r2SCAN gives Mg4CuGa [I422] (at 8 GPa) a lattice parameter a of 6.339 Å, a lattice parameter c of 5.022 Å, a density of 3.793 g/cm3, an avg. NN distance rNN of 2.630 Å, a minimum first-shell distance around Ga of 2.511 Å and a maximum first-shell bond length around gallium of 2.689 Å.
r2SCAN gives stannite Cu2HgSnSe4 [I-42m] (+1% biaxial strain in the (001) plane) a lattice parameter a of 5.927 Å, a lattice parameter c of 11.33 Å, a density of 6.362 g/cm3, an avg. NN distance rNN of 2.481 Å, a minimum first-shell distance around Cu of 2.426 Å and a maximum first-shell bond length around copper of 2.426 Å. Experiment gives unstrained Cu2HgSnSe4 (tetragonal, I-42m) a = 5.825 Å and a density of 6.45 g/cm³.
r2SCAN+D3(BJ) gives orthorhombic silicon diselenide ((001) biaxial strain, ε = +3%) a lattice parameter a of 6.122 Å, a length of lattice vector b of 9.958 Å, a lattice parameter c of 5.834 Å, a density of 3.474 g/cm3, an avg. NN distance rNN of 2.282 Å and a minimum first-shell distance around Si of 2.282 Å. When SiSe2 (Ibam) is measured, a = 5.76, b = 6.03, c = 9.76 Å (diffraction, on the paper's own axes). When unstrained SiSe2 (Ibam) is measured, the density is 3.65 g/cm³.
r2SCAN+D3(BJ) gives ZrMo3S8 [Imm2] (+2% biaxial strain in the (010) plane) a lattice parameter a of 3.318 Å, a length of lattice vector b of 24.25 Å, a lattice parameter c of 5.791 Å, a density of 4.530 g/cm3, an avg. NN distance rNN of 2.440 Å and a minimum first-shell distance around S of 2.423 Å.
PBEsol gives CdGdAsO [P4/nmm] ((001) biaxial strain, ε = -0.8%) a lattice parameter a of 4.047 Å, a lattice parameter c of 9.044 Å, a density of 8.083 g/cm3, an avg. NN distance rNN of 2.518 Å, a minimum first-shell distance around Gd of 2.292 Å and a maximum first-shell bond length around gadolinium of 2.292 Å.
r2SCAN gives Rb3RuH6 [Fm-3m] (at 3 GPa) a lattice parameter a of 8.503 Å, a density of 3.928 g/cm3, an avg. NN distance rNN of 2.052 Å and a Ru-site bond length averaged over the 6 nearest neighbours of 1.700 Å.
r2SCAN gives ordered La₂PtPdAs₁.₅P₀.₅ [C2] ((001) biaxial strain, ε = -2%) a lattice parameter a of 8.523 Å, a length of lattice vector b of 14.76 Å, a lattice parameter c of 9.281 Å, a density of 9.057 g/cm3, an avg. NN distance rNN of 2.671 Å and a minimum first-shell distance around As of 2.478 Å.
HSE06 predicts that PtZr3S6Se2 [R-3m] (-1.6% uniaxial strain along [0001]) has a lattice parameter a of 7.524 Å, a lattice parameter c of 16.97 Å, a density of 4.905 g/cm3, an avg. NN distance rNN of 2.500 Å, a minimum first-shell distance around Se of 2.680 Å and a maximum first-shell bond length around selenium of 2.680 Å.
r2SCAN gives SnSiC4N8 [P-43m] a lattice parameter a of 6.968 Å, a density of 1.506 g/cm3 and an avg. NN distance rNN of 1.291 Å.
r2SCAN+rVV10 gives Ge₂Ga₂Te₅ [P3̄m1] a lattice parameter a of 4.084 Å, a lattice parameter c of 16.74 Å, a density of 6.335 g/cm3 and an avg. NN distance rNN of 2.815 Å.
PBEsol predicts that Cu₃Ni₂Co₂ [Imm2] (at 16 GPa) has a lattice parameter a of 2.404 Å, a length of lattice vector b of 3.474 Å, a lattice parameter c of 16.89 Å, a density of 10.02 g/cm3, an avg. NN distance rNN of 2.399 Å and a minimum first-shell distance around Ni of 2.392 Å.
r2SCAN+rVV10 gives C₂H₈N₆NiS₂ [P2₁/c] a lattice parameter a of 9.280 Å, a length of lattice vector b of 6.822 Å, a lattice parameter c of 5.875 Å, a density of 2.150 g/cm3, an avg. NN distance rNN of 1.205 Å and an angle between the a and c axes of the conventional cell of 97.07 deg. In experiments on C2H8N6NiS2 (P21/c), a = 9.381, c = 6.057 Å (293 K, X-ray diffraction, on the paper's own axes).
HSE06+D3 predicts that LiO₂Br [P4₂/ncm] ((001) biaxial strain, ε = +1.2%) has a lattice parameter a of 4.896 Å, a lattice parameter c of 9.621 Å, a density of 3.423 g/cm3, an avg. NN distance rNN of 1.793 Å, a minimum first-shell distance around Li of 1.982 Å and a maximum first-shell bond length around lithium of 1.982 Å.
HSE06+D3 gives CSe2 [P42/mnm] (at 3 GPa, started as P42/mnm) a lattice parameter a of 5.094 Å, a lattice parameter c of 5.725 Å, a density of 3.799 g/cm3, an avg. NN distance rNN of 1.680 Å and a shortest C nearest-neighbor distance of 1.680 Å.
r2SCAN predicts that Ga₅In₂PSb₆ [R3m] (at 1.5 GPa) has a lattice parameter a of 4.317 Å, a lattice parameter c of 74.40 Å, a density of 5.559 g/cm3, an avg. NN distance rNN of 2.608 Å, a minimum first-shell distance around Sb of 2.625 Å and a maximum first-shell bond length around antimony of 2.794 Å.
r2SCAN gives Nb2MoRu4Ag [P4/mmm] (-2% biaxial strain in the (001) plane) a lattice parameter a of 4.285 Å, a lattice parameter c of 6.665 Å, a density of 10.77 g/cm3, an avg. NN distance rNN of 2.688 Å, a minimum first-shell distance around Mo of 2.661 Å and a maximum first-shell bond length around molybdenum of 2.661 Å.
r2SCAN predicts that Sn₅Ag₃ [Pmmm] has a lattice parameter a of 4.369 Å, a length of lattice vector b of 4.520 Å, a lattice parameter c of 9.453 Å, a density of 8.159 g/cm3 and an avg. NN distance rNN of 3.093 Å.
r2SCAN gives Ni2AgCu5 [Pmm2] a lattice parameter a of 2.599 Å, a length of lattice vector b of 3.484 Å, a lattice parameter c of 10.51 Å, a density of 9.480 g/cm3, an avg. NN distance rNN of 2.498 Å and a minimum first-shell distance around Ag of 2.599 Å.
HSE06 gives B₇As₃Sb₄ [R3] ((0001) biaxial strain, ε = -3.6%) a lattice parameter a of 9.073 Å, a lattice parameter c of 8.803 Å, a density of 6.250 g/cm3, an avg. NN distance rNN of 2.082 Å, a minimum first-shell distance around Sb of 2.170 Å and a maximum first-shell bond length around antimony of 2.250 Å.
HSE06 gives In₄Se₃ (tetraindium triselenide) [Pnnm] a lattice parameter a of 12.47 Å, a length of lattice vector b of 15.68 Å, a lattice parameter c of 4.112 Å, a density of 5.750 g/cm3, an avg. NN distance rNN of 2.715 Å and a minimum first-shell distance around In of 2.640 Å. In experiments on it, a = 15.29, b = 12.307, c = 4.081 Å (orthorhombic layered, powder XRD, on the paper's own axes).
r2SCAN gives AlCuZr [Imma] (-3% [010] uniaxial strain) a lattice parameter a of 5.150 Å, a length of lattice vector b of 5.087 Å, a lattice parameter c of 7.278 Å, a density of 6.332 g/cm3, an avg. NN distance rNN of 2.700 Å and a minimum first-shell distance around Cu of 2.566 Å.
r2SCAN predicts that ordered HgBeSe₀.₅Te₁.₅ [P3m1] has a lattice parameter a of 4.217 Å, a lattice parameter c of 14.24 Å, a density of 6.670 g/cm3 and an avg. NN distance rNN of 2.526 Å.
r2SCAN gives Ga₂NSb [P3m1] a lattice parameter a of 3.634 Å, a lattice parameter c of 6.676 Å, a density of 5.986 g/cm3, an avg. NN distance rNN of 2.153 Å, a minimum first-shell distance around N of 1.941 Å and a maximum first-shell bond length around nitrogen of 2.146 Å.
r2SCAN+rVV10 gives ZrMo2Se4Te2 [Cm] (-1.5% biaxial strain in the (010) plane) a lattice parameter a of 13.51 Å, a length of lattice vector b of 3.512 Å, a lattice parameter c of 10.37 Å, a density of 6.714 g/cm3, an avg. NN distance rNN of 2.598 Å and a minimum first-shell distance around Se of 2.469 Å.